formula & symmetry & case & method & remark & volume [Å^3/atom] & experiment \\
\hline
AuAg2Bi4 & C2/m & - & r²SCAN & - & 26.5 & - \\
hexagonal intermetallic Ti$_{3}$Ru$_{2}$Tl$_{3}$ & P$\bar{6}$2m & - & MACE-MPA-0 (machine-learned potential) & - & 18.2 & - \\
rhombohedral intermetallic Co$_{5}$PdNi$_{2}$ & R3m & pressure: 10 GPa & MACE-MPA-0 (machine-learned potential) & - & 11.1 & - \\
Fe3CeB2 & P6/mmm & - & r²SCAN & doubtful: it relaxed to a cell whose proportions differ from the given one's by over 8% & 11.5 & - \\
monoclinic ordered W$_{0.5}$Mo$_{0.5}$PAs & Cm & ε$_{biax}$ = +1.5% in the (010) plane & r²SCAN & - & 16.2 & - \\
tetragonal intermetallic ZrNi$_{5}$Ag$_{2}$ & I4/mmm & - & GGA-PBEsol & - & 13.0 & - \\
tetragonal silver copper titanium sulfide (Ag$_{2}$Cu$_{2}$TiS$_{4}$) & I$\bar{4}$2m & - & DFT-LDA & - & 18.4 & - \\
tetragonal intermetallic Ca$_{2}$Ni$_{4}$AgBi$_{3}$ & P$\bar{4}$m2 & - & HISS & - & 20.4 & - \\
In5GaP3Sb3 & P3m1 & +1.2% uniaxial strain along [0001] & PET-MAD-S 1.6 (machine-learned potential) & - & 29.3 & - \\
Ru3Ga & Fm-3m & - & GGA-PBEsol & - & 13.7 & - \\
trigonal cerium hafnium oxide (Ce$_{2}$HfO$_{6}$) & P$\bar{3}$m1 & - & r²SCAN & - & 12.4 & - \\
rhombohedral sodium lithium tungsten fluoride (NaLi$_{2}$WF$_{6}$) & R$\bar{3}$ & - & WC & doubtful: a missing or small moment may come from starting with too little spin, or none & 12.2 & - \\
tetragonal intermetallic CoSn$_{4}$ & P4/nbm & ε$_{biax}$ = -0.5% in the (001) plane & r²SCAN & - & 22.8 & - \\
tetragonal calcium zinc selenide (CaZnSe$_{2}$) & I$\bar{4}$2d & - & GGA-PBEsol & - & 24.6 & - \\
orthorhombic AgRhGeS$_{4}$ & Imma & - & MACE-MPA-0 (machine-learned potential) & - & 19.3 & - \\
R-niobium(V) oxide & C2/m & -1.2% [001] uniaxial strain & GGA-PBEsol & - & 13.8 & unstrained Nb2O5 (C2/m): volume = 14.64 Å³/atom (diffraction) \\
tetragonal thorium diselenide & P4/nmm & - & GGA-PBEsol & - & 25.2 & ThSe2 (Pnma): volume = 25.41 Å³/atom (diffraction) \\
PbZnSSe & R3m & at 1 GPa & rev-vdW-DF2 & - & 27.0 & - \\
CsTl2NbS4 & I-42m & - & PET-OMAD-S (machine-learned potential) & - & 30.1 & - \\
monoclinic In$_{3}$GeBi & P2$_{1}$/m & - & MACE-MPA-0 (machine-learned potential) & - & 27.1 & - \\
tetragonal scandium tantalum phosphide (ScTaP$_{2}$) & P4/mmm & - & PET-OMAD-S (machine-learned potential) & - & 16.5 & - \\
rhombohedral Ba$_{2}$CoB$_{2}$O$_{6}$ & R$\bar{3}$m & - & SOGGA & - & 11.9 & - \\
hexagonal intermetallic TiNi$_{5}$ & P6$_{3}$/mmc & - & MEAM (force field) & - & 12.1 & - \\
tetragonal intermetallic Mg$_{4}$GaSn$_{5}$ & P4/mmm & +3% [110] uniaxial strain & GGA-PBEsol & - & 23.2 & - \\
cubic intermetallic TaFe$_{2}$ & Fd$\bar{3}$m & - & rMS-RPBEl & - & 12.9 & - \\
Zr4HfTaMo2C8 & C2/m & +1% biaxial strain in the (001) plane & PET-OMat-S (machine-learned potential) & - & 12.1 & - \\
hexagonal TiClI$_{3}$ & P6$_{3}$mc & - & rev-vdW-DF2 & doubtful: two programs disagree under rev-vdW-DF2 & 41.3 & - \\
rhombohedral MgAlInGeO$_{6}$ & R3 & - & MACE-MPA-0 (machine-learned potential) & - & 10.5 & - \\
anosovite-type tantalum(V) nitride & - & -3% [100] uniaxial strain & PET-OMAD-S (machine-learned potential) & - & 12.6 & unstrained Ta3N5 (Cmcm): volume = 12.82 Å³/atom (diffraction) \\
chalcopyrite-type CuPN$_{2}$ & - & ε$_{biax}$ = +2.4% in the (001) plane & MS0 & - & 9.7 & - \\
rhombohedral tantalum chromium germanide (Ta$_{3}$Cr$_{3}$Ge$_{2}$) & R32 & - & GGA-PBEsol & - & 14.3 & - \\
Zr8Zn2GaPd & P422 & - & r²SCAN & - & 20.1 & - \\